{"formula": "ordered Hf0.25Zr0.75Au2", "sg": "Immm", "xc": "r2SCAN", "V/N [Å³/atom]": 18.6}
{"formula": "Na2RuBr6", "sg": "R-3", "xc": "r2SCAN+rVV10", "V/N [Å³/atom]": 27.3}
{"formula": "ordered In0.8Al0.2Sb", "sg": "R3m", "xc": "HSE06", "V/N [Å³/atom]": 33.9}
{"formula": "ordered In0.5Al0.5Bi", "sg": "Pmmn", "xc": "r2SCAN", "V/N [Å³/atom]": 27.8}
{"formula": "Na2FeBr4", "sg": "Cmmm", "xc": "optB88-vdW", "V/N [Å³/atom]": 27.0}
{"formula": "GeP", "sg": "C2/m", "xc": "HSE06+D3(BJ)", "V/N [Å³/atom]": 20.6}
{"formula": "YNb3Al8", "sg": "R3m", "xc": "HSE06", "V/N [Å³/atom]": 16.7}
{"formula": "Rh3Sn", "sg": "P63/mmc", "xc": "MACE-MPA-0 (machine-learned potential)", "V/N [Å³/atom]": 15.4}
{"formula": "Hf3ZrGa2C2", "sg": "P3m1", "xc": "r2SCAN", "V/N [Å³/atom]": 16.4}
{"formula": "Sr2TlTaO6", "sg": "Fm-3m", "xc": "r2SCAN+D3(BJ)-ATM", "V/N [Å³/atom]": 14.3}
{"formula": "Pt3Al", "sg": "Pm-3m", "case": "-0.8% biaxial strain in the (110) plane", "xc": "r2SCAN+SOC", "V/N [Å³/atom]": 14.6}
{"formula": "cristobalite-type aluminum phosphate", "sg": "I-4", "case": "+1.5% uniaxial strain along [100]", "experimental value": "unstrained AlPO4 (P3121): volume 12.86 Å³/atom (diffraction)", "xc": "r2SCAN", "V/N [Å³/atom]": 15.7}
{"formula": "ordered Ge0.5Si0.5C", "sg": "R3m", "case": "at 20 GPa", "xc": "PBEsol", "V/N [Å³/atom]": 10.6}
{"formula": "NaIrTe2", "sg": "P6_3/mmc", "case": "+0.75% biaxial strain in the (0001) plane", "xc": "PBE0", "V/N [Å³/atom]": 26.2}
{"formula": "Ba2AuO2Br", "sg": "R-3m", "xc": "r2SCAN", "V/N [Å³/atom]": 27.1}
{"formula": "Y2Ta2GeSi", "sg": "P4mm", "xc": "PBEsol", "V/N [Å³/atom]": 20.3}